Task: estimate the DFT (r2SCAN) result for Sr2Pd3Au4 in Fmmm.
Answer: volume per atom 20.3 Å³/atom

Task: estimate the DFT (r2SCAN) result for Rh2PtZnO6 in Cmmm.
Answer: nearest-neighbour Pt–O distance 1.93 Å, nearest-neighbour Rh–O distance 1.98 Å and nearest-neighbour Zn–O distance 2.14 Å

Q: What does DFT (r2SCAN) give for VMgB4 in P6/mmm?
A: The average QTAIM charge of Mg is 1.67 e, the average QTAIM charge of V is 1.37 e and the average QTAIM charge of B is -0.76 e.

Task: estimate the DFT (r2SCAN) result for Be2CdRbF8 in C2/m.
Answer: formation energy per atom -2.87 eV per atom

Task: estimate the DFT (r2SCAN) result for IrSrSbO6 in P-31c.
Answer: ab-plane effective electron mass 14 m_0

Task: estimate the DFT (r2SCAN) result for TaFe3 in R3m.
Answer: average QTAIM charge of Ta 0.92 e and average QTAIM charge of Fe -0.31 e

Q: What does DFT (r2SCAN) give for W5Sr3N12 in Ia-3d?
A: The Sr-site Vzz is -7.92 ×10²¹ V/m², the (Vxx − Vyy)/Vzz at the Sr site is 0.03, the size of the Sr NMR quadrupolar coupling CQ is 58.4 MHz, the maximum strontium nuclear quadrupole resonance (NQR) frequency is 9.73 MHz, the N-site Vzz is -0.73 ×10²¹ V/m² and the (Vxx − Vyy)/Vzz at the N site is 0.51.

Task: estimate the DFT (r2SCAN) result for Ag3PdTi8 in P4/mmm.
Answer: G-modulus 51.9 GPa, modulus of elasticity 137 GPa, Poisson coefficient 0.32, volumetric mass density 6.69 g cm⁻³, bulk modulus B 127 GPa and Ranganathan–Ostoja-Starzewski anisotropy index 1.8

Q: What does r²SCAN+rVV10 give for C21H14O2S in P2_1?
A: The average QTAIM charge of C is 0.05 e, the average QTAIM charge of H is 0.07 e, the average QTAIM charge of O is -1.16 e and the average QTAIM charge of S is 0.19 e.

Task: estimate the DFT (r2SCAN) result for Pt6NiZr in C2/m.
Answer: formation energy per atom -0.53 eV per atom

Task: estimate the DFT (r2SCAN) result for ZnPt7Sr2P3 in I-4m2 (remark: metallic, and in good metals electrons carry most of the heat).
Answer: B/G 2.90, longitudinal sound velocity 4.23 km/s, shear sound velocity 2.06 km/s, average acoustic velocity 2.31 km/s, Debye characteristic temperature 266 K and amorphous limit of the lattice thermal conductivity 0.69 W/m·K

Task: estimate the DFT (r2SCAN) result for OsSi (osmium monosilicide) in Pm-3m.
Answer: volume per atom 12.7 Å³/atom
As measured, OsSi (P213) has a volume of 13.22 Å³/atom (diffraction).

Task: estimate the r²SCAN shifted to the HSE06 gap result for La5As2O10Br in C2/m.
Answer: n∞ 2.01, high-frequency dielectric constant ε∞ 4.04, index of refraction at 589 nm 2.05, long-wavelength birefringence 0.067, birefringence (λ = 589 nm) 0.072 and V-number 33

Q: What does r²SCAN+U give for NiRb6Si2O8 in P-1?
A: The electron m* at 3° relative to [1−10] is 3.0 m_0 and the electron effective mass me* at 5° from c is 4.9 m_0.

Task: estimate the DFT (r2SCAN) result for ZnFe9Si2 in I4/mmm.
Answer: Zn-site Vzz 0.48 ×10²¹ V/m², (Vxx − Vyy)/Vzz at the Zn site 0.00, size of the Zn NMR quadrupolar coupling CQ 1.41 MHz, maximum zinc nuclear quadrupole resonance (NQR) frequency 0.422 MHz and Si-site Vzz 0.02 ×10²¹ V/m²

Task: estimate the DFT (r2SCAN) result for CuBaSi2As3 in Pnma.
Answer: formation energy per atom -0.51 eV per atom

Task: estimate the DFT (r2SCAN) result for Ca5Au3 in P63/mcm.
Answer: formation energy per atom -0.68 eV per atom

Task: estimate the DFT (r2SCAN) result for Fe2Co in I4/mmm.
Answer: elastic constant C11 294 GPa, elastic constant C12 153 GPa, elastic constant C13 148 GPa, elastic constant C33 279 GPa, elastic constant C44 137 GPa and elastic constant C66 143 GPa

Q: What does r²SCAN+rVV10 give for CsRbBe2As2 in Cm?
A: The size of the Rb NMR quadrupolar coupling CQ is 9.04 MHz and the maximum rubidium nuclear quadrupole resonance (NQR) frequency is 4.54 MHz.

Task: estimate the DFT (r2SCAN) result for SnY3B in Pm-3m.
Answer: average QTAIM charge of Y 1.56 e, average QTAIM charge of Sn -2.21 e and average QTAIM charge of B -2.47 e

Q: What does r²SCAN+rVV10 give for C25H28N2O12S2 in P1?
A: The energy above the hull (EAH) is 206 meV per atom, the cohesive energy (E_coh) is 4.85 eV per atom and the volumetric mass density is 1.55 g cm⁻³.

Task: estimate the DFT (r2SCAN) result for Y2WMoC3 in Cm.
Answer: ρ × λ (worst axis) 37.7 ×10⁻¹⁶ Ω m²

Task: estimate the DFT (r2SCAN) result for BaH2TeO2F4 in Pmn2_1.
Answer: elastic constant C44 8.7 GPa, elastic constant C55 16.5 GPa and elastic constant C66 12.9 GPa

Task: estimate the DFT (r2SCAN) result for Pt5MgTe in P4/mmm.
Answer: ρ × λ (worst axis) 58.9 ×10⁻¹⁶ Ω m²